Calculated properties

tetragonal Ni2AuAl (#123) by DFT-r2SCAN → compression modulus 190 GPa
orthorhombic SrPd (#63), (010) surface plane by DFT-r2SCAN → workfunction 2.53 eV
tetragonal Zr5Hg2In (#139), (112) surface plane by DFT-r2SCAN → E_surf 1.66 J/m^2
hexagonal VW7S16 (#187) by HSE06+D3 → maximum local magnetic moment 0.32 μB, spontaneous magnetization 0.01 T
NbSeF9 (R3) by r2SCAN+rVV10 → volume 14.7 Å3/atom; vs lab value: volume 16.45 Å³/atom (diffraction)
cubic Sb5Se8 (#216) by DFT-r2SCAN → volume 31.9 Å3/atom
cubic Ba6ZrO8 (#225) by DFT-HSE06 → ΔE_f -2.81 eV atom⁻¹
Hf3OsCu2 (P-3m1), (0001) surface by DFT-r2SCAN → E_surf 1.92 J/m^2
Y6Bi17CrO36 (P1) by DFT-r2SCAN → shear elastic modulus 28 GPa, tensile modulus 71 GPa
cubic TaOs3 (#221) by DFT-r2SCAN → computed bandgap 0.00 eV
monoclinic CaAl2Br8 (#12), beryllium substitutional on aluminum (Be_Al) by r2SCAN+rVV10, against HSE06's band edges → deepest defect level measured from the nearest band edge 1.42 eV, position of the defect's donor level below E_CBM 4.89 eV, E_A − E_V 1.42 eV, classical capture barrier 1.35 eV, photon energy at the acceptor emission maximum 2.57 eV
orthorhombic Rb16NiFe15F48 (#69) by r2SCAN+U → net spin moment 0.03 μB/atom